Simulation summary

Q: What does r²SCAN+rVV10 give for BiNaTe2 (space group No. 141) (remark: without LO-TO splitting)?
A: The highest phonon wavenumber at q = 0 (without LO–TO splitting) is 173 cm^-1.

Q: What does HSE06 hybrid DFT give for Er2Si2O7 (space group C2/m) (remark: without LO-TO splitting)?
A: The highest phonon wavenumber at q = 0 (without LO–TO splitting) is 1097 cm^-1.

Task: estimate the r²SCAN0 result for Al14O33Sr12 (space group No. 1) (remark: without LO-TO splitting).
Answer: highest phonon wavenumber at q = 0 (without LO–TO splitting) 933 cm^-1

Task: estimate the r²SCANh result for ordered Mg0.25Cd0.25Zn0.5S (space group No. 7) (remark: without LO-TO splitting).
Answer: highest phonon wavenumber at q = 0 (without LO–TO splitting) 357 cm^-1

Task: estimate the r2SCAN meta-GGA result for Ga2Si2O7 (space group P21/c) (remark: without LO-TO splitting).
Answer: highest phonon wavenumber at q = 0 (without LO–TO splitting) 1196 cm^-1

Task: estimate the HSE06 hybrid DFT result for BaW2O6 (space group C2/m) (remark: without LO-TO splitting).
Answer: highest phonon wavenumber at q = 0 (without LO–TO splitting) 787 cm^-1

Q: What does r2SCAN meta-GGA give for Ag2CdSiSe2S2 (space group C2) (remark: without LO-TO splitting)?
A: The highest phonon wavenumber at q = 0 (without LO–TO splitting) is 493 cm^-1.

Task: estimate the r²SCAN0 result for CaO4Sc2 (space group No. 62) (remark: without LO-TO splitting).
Answer: highest phonon wavenumber at q = 0 (without LO–TO splitting) 719 cm^-1

Task: estimate the r²SCANh result for ordered Zr0.75Ti0.25O2 (space group No. 121) (remark: without LO-TO splitting).
Answer: highest phonon wavenumber at q = 0 (without LO–TO splitting) 761 cm^-1

Q: What does r2SCAN meta-GGA give for Cu2HgSSe3Si (space group No. 8) (remark: without LO-TO splitting)?
A: The highest phonon wavenumber at q = 0 (without LO–TO splitting) is 464 cm^-1.

Q: What does r2SCAN meta-GGA give for La3Ga5ZrO14 (space group P321) (remark: without LO-TO splitting)?
A: The highest phonon wavenumber at q = 0 (without LO–TO splitting) is 752 cm^-1.

Task: estimate the r²SCANh result for chalcopyrite-type P2SiZn (remark: without LO-TO splitting).
Answer: highest phonon wavenumber at q = 0 (without LO–TO splitting) 496 cm^-1
Experiment gives it a highest zone-centre phonon of 494 cm⁻¹ (optical phonon spectroscopy).